First-principles data

Compound, Space group, System, observed, Functional, Remark, Result
Mg14CuAl, No. 187, "neutral Mg monovacancy (V(Mg)) (next to 2 Cu and 10 Mg), calculated in a cell of 48 atoms", -, PBEsol, -, density of states within about 0.4 eV of the Fermi level 0.365 states/eV per atom
Mg3Au2In, Pmc21, "Pb substituting for In, 1 in 4", -, r²SCAN, -, density of states within about 0.4 eV of the Fermi level 0.285 states/eV per atom
PdSn, No. 194, -, -, optB88-vdW, doubtful: it includes the strain energy of another functional's geometry, formation energy -0.32 eV per atom
Ca4Ir, No. 141, -, -, PBEsol, -, elastic constant C33 39.47 GPa; elastic constant C44 18.77 GPa; Poisson's ratio (Hill average) 0.248; longitudinal speed of sound in a polycrystal 3.872 km/s; transverse speed of sound in a polycrystal 2.241 km/s; elastic Debye temperature 232.5 K
Co5Al, P-62m, "(10-10) surface, 7.4 Å film", -, PBEsol, -, work function 4.59 eV
Sr2SnSbP, No. 8, -, -, PBEsol, -, volume 30.2 Å³ per atom
aluminium antimonide (AlSb), No. 216, "Se atom occupying an Al lattice site (Se(Al)), 1 of 27 replaced", -, PET-OMat-S (machine-learned potential), -, substitution energy 1.54 eV
Pt6Pd4Si5, No. 5, "Ni atom occupying a Pt lattice site (Ni(Pt)) (site 5 of 6), 1 of 12 replaced", -, PBEsol, -, substitution energy 0.59 eV
InAlAsSb, No. 160, "Ge atom occupying an Al lattice site (Ge(Al)), 1 of 7 replaced", -, TPSS, doubtful: it includes the strain energy of another functional's geometry, substitution energy 1.21 eV
AuAgIn, No. 107, "Mg atom occupying an In lattice site (Mg(In)), 20% Mg-doped", -, PBEsol, -, lattice constant a 3.513 Å; lattice constant c 8.847 Å; change in volume per atom -1.629 %
Zn3Ta2O8, No. 15, -, "band gap 4.5 eV (powder, UV-Vis diffuse reflectance)", PBEsol, -, calculated widest gap near the Fermi level 3.623 eV; calculated gap between filled and empty levels 3.623 eV
Bi3SbTe6, P21/m, -, -, MACE-MPA-0 (machine-learned potential), -, lowest optical phonon at the zone centre (negative if imaginary) 17.77 cm⁻¹
D022 VAl3, I4/mmm, "Pb substituting for Al (site 1 of 2), 1 in 27", -, SevenNet-l3i5 (machine-learned potential), -, substitution energy 1.78 eV
KV2Br6, No. 162, -, -, r²SCAN, -, density 3.640 g/cm³; mean distance to the nearest neighbour 2.666 Å; lattice constant a 6.734 Å; lattice constant c 7.207 Å; mean distance from Br to its 2 nearest neighbours 2.589 Å
Sc4Ge2N, No. 139, "S atom occupying a N lattice site (S(N)), 1 of 5 replaced", -, r²SCAN, -, substitution energy 2.36 eV
LaScNi2Sn2, No. 12, "neutral interstitial C (C(i)), calculated in a cell of 24 atoms", -, r2SCAN+rVV10, -, density of states within about 0.4 eV of the Fermi level 0.525 states/eV per atom